C4O2S4 (P21/c); HSE06+D3; total magnetic moment per atom: 0.00 μB per atom
Li2CuSb (F-43m, #216); HSE06; V/N: 15.8 Å3/atom
FeTiTe (F-43m); r2SCAN; bulk elastic modulus: 157 GPa
LiGaSi2O6 (C2); r2SCAN; theoretical density: 2.90 g/cm³; energy relative to competing phases: 23 meV/atom; cohesive energy per atom: 5.78 eV atom⁻¹
AgPO3 (R3, #146); PBE; enthalpy of formation: -1.51 eV atom⁻¹
Y2InGa2 (P4/mbm, #127); r2SCAN; enthalpy of formation: -0.75 eV atom⁻¹
cubic ZnIn2S4 (Fd-3m); r²SCANh; calculated direct band gap: 2.64 eV; theoretical density: 4.69 g/cm³; energy relative to competing phases: 0 meV/atom; vs measured: density 4.74 g/cm³ (spinel, prepared at 40 kbar and 670 K, quenched); ZnIn2S4 (hexagonal, P63mc): band gap 2.5 eV (powder, 300 K, UV-Vis diffuse reflectance)
PrThAsSe (R3m); r²SCAN+rVV10; modulus of elasticity in shear: 40 GPa; Young's modulus of elasticity: 105 GPa
LiTlSe2 (P-3m1, #164); HSEsol; total magnetic moment per atom: 0.00 μB per atom
AgSnBr3 (R3c); HSE06; calculated band-gap energy: 3.07 eV
ScAlO3 perovskite; diffusion Monte Carlo on cohesion (with LDA's fixed nodes, against r²SCAN); cohesive energy correction ΔE_coh from diffusion quantum Monte Carlo: -0.06 eV atom⁻¹
Sb2O3 (P6_3, #173); PBE; calculated band-gap energy: 3.25 eV; vs measured: Sb2O3 (senarmontite, Fd-3m): band gap 4.2 eV